DFT results

At the GGA-PBEsol level, orthorhombic Ni3MnSe2S2 (Cmm2) (constrained to the CoNi3Se2S2 lattice) shows a computed energy gap of 0.00 eV.
According to optB88-vdW, triclinic C12H4P2Se2 (P-1) (under 2 GPa pressure) has a computed energy gap of 0.52 eV.
According to HSE06, Cs4Te3Se (Pm) has a computed energy gap of 1.86 eV.
According to r²SCAN, tetragonal Cu4LuYO8 (I-4) has a computed energy gap of 0.00 eV.
At the MVS level, rhombohedral FeSc2CaO6 (R-3) shows a computed energy gap of 0.00 eV.
According to GGA-PBEsol, anatase TiO2 has a computed energy gap of 2.08 eV. When it is measured, the band gap is 3.2 eV (anatase).
According to r²SCAN, tetragonal Pd6AlTe (P4/mmm) (constrained to the ScPd6Te lattice) has a computed energy gap of 0.00 eV.
At the vdW-DF level, tetragonal Fe2CoMgB (P4/mmm) shows a computed energy gap of 0.00 eV.
According to PBEsol+SOC, tetragonal Cu2Ni9Fe (P4/mmm) has a computed energy gap of 0.00 eV.
According to HSE06, orthorhombic Mn4YLaSi4 (Cmmm) has a computed energy gap of 0.00 eV.
At the r²SCAN+D3(BJ) level, trigonal Hf5S2Se6Te2 (P3m1) ((0001)-plane biaxial strain: +1.2%) shows a computed energy gap of 0.00 eV.
At the vdW-DF3-opt1 level, La3Ga5SnO14 (P321) shows a computed energy gap of 3.43 eV. Experiment gives La3Ga5SnO14 (P321) a band gap of 4.6 eV (UV-vis absorption edge).